Mg(ClO4)2·4H2O (C2/m): theory against experiment

Volume
- calculated, r2SCAN+D3: 9.95 Å³/atom
- calculated, r2SCAN+rVV10: 10.32 Å³/atom
- measured: 10.97 Å³/atom (348 K, diffraction)